| crystal | symmetry | case | experiment | theory | remark | result |
|---|---|---|---|---|---|---|
| HfTaC2 | Pmmn | - | - | HSE | - | computed VBM–CBM gap 0.00 eV |
| HfAu₃ | I4/mmm, tetragonal | - | - | r²SCAN | - | resistivity–mean free path product in the basal plane 10.14 10⁻¹⁶ Ω m²; ρλ product along [001] 16.25 10⁻¹⁶ Ω m² |
| rhombohedral potassium niobate | R3m, rhombohedral | uniaxially strained by +1.5% along [11-20] | unstrained KNbO3 (P4mm): volume 12.98 Å³/atom (diffraction) | GGA-PBEsol | - | cell volume per atom 12.9 A^3/atom |
| ZnGeN2 | I-42d | -1% biaxial strain in the (001) plane | unstrained ZnGeN2 (Pna21): band gap 3.2 eV (powder, diffuse reflectance at room temperature) | HSE | - | computed VBM–CBM gap 3.10 eV |
| YPd₂P₂ | P4/mmm, tetragonal | - | - | GGA-PBEsol | - | single-crystal elastic constant C33 255.7 GPa; single-crystal elastic constant C44 21.44 GPa; unscreened plasma energy averaged over polarisation directions 5.553 eV; unscreened plasma energy in the basal plane 4.659 eV; intraband plasma frequency ωp (E ∥ c) 7.007 eV; direction-averaged ρλ 10.98 10⁻¹⁶ Ω m² |
| Ca2Rh3In | R-3m | - | - | HSE | without LO-TO splitting | highest-frequency Γ mode without LO–TO splitting 259 1/cm |
| chromium diboride (CrB₂) | R-3m, rhombohedral | at the lattice parameters of MoB₂ | - | LDA | - | DOS within ~0.2 eV of EF 0.547 states/eV per atom |
| Ru₃WO₈ | Immm, orthorhombic | - | - | HISS | doubtful: the cell and its end members may not have kept one structure | ΔH_mix relative to RuO₂ (P42/mnm) and WO₂ (P42/mnm) -182.3 meV per atom |